crystal, symmetry, case, method, cell volume per atom [Å³/atom], measured
tetragonal Be1 Cd4 Se1 Te4, I-4m2, -, DFT-HSE06, 31.2, -
orthorhombic Ga4 Hg1 La2 Pd2 Zn1, C222, -, BEEF-vdW, 21.1, -
tetragonal Cr1 Rh2 Sn1, I4/mmm, -, HSE03, 15.2, -
rhombohedral Cd1 Se2 Zn1, R3m, under biaxial strain of -1% in the (0001) plane, Stillinger-Weber (force field), 24.8, -
hexagonal C1 Ge1 Ta1 Zr1, P-6m2, -, DFT-HSE06, 15.1, -
AgCuCdSnSeS3, P1, +1.5% biaxial strain in the (010) plane, DFT-r2SCAN, 23.8, -
tetragonal Ba1 In3 Zn1, I-4m2, -, DFT-r2SCAN, 28.0, -
Mg2InRu3Ir3Sn3, Imm2, -, DFT-HSE06, 15.7, -
monoclinic C1 Cs2 N2, C2/m, -, MACE-MPA-0 (machine-learned potential), 25.6, -
β-Ga2O3, -, -, DFT (LDA), 10.4, "volume = 10.44 Å³/atom (273 K, diffraction)"
Ag2HgSnSTe3, Cm, -, DFT-r2SCAN, 31.4, -
BaV2As2O11, R-3m, -, r²SCAN+D3(BJ), 14.0, -
monoclinic Cd1 Pb1 Se4 Sn2, P2/m, -, DFT-PBEsol, 25.9, -
monoclinic S2 Se4 Ti1 Zr2, C2/m, -, DFT (LDA), 21.6, -
ZrAgZn, P-6m2, -, DFT (LDA), 16.6, -
orthorhombic Ca2 F1 P1, Pmmn, under biaxial strain of +1% in the (001) plane, DFT-HSE06, 21.6, -
cubic Pb1 Sc3, Pm-3m, -, PET-OMat-S (machine-learned potential), 23.8, -
orthorhombic In4 Sr3, Immm, -, r²SCAN+SOC, 33.6, -
cubic Ag1 Al1 Ni1 Ti1, F-43m, -, DFT-PBEsol, 14.3, -
triclinic B1 Ba1 O3, P1, at 4.5 GPa, OFR2, 13.7, -
orthorhombic C4 Hf3 Ta1, Pmmm, -, DFT-PBEsol, 11.8, -
half-Heusler YNiBi, F-43m, at 2 GPa, DFT-r2SCAN, 21.9, -
Hf2ZrGa3, Cmmm, +2.25% biaxial strain in the (001) plane, rMS-RPBEl, 18.8, -
SrBaF4, R-3m, -, PBEsol+D3, 17.5, -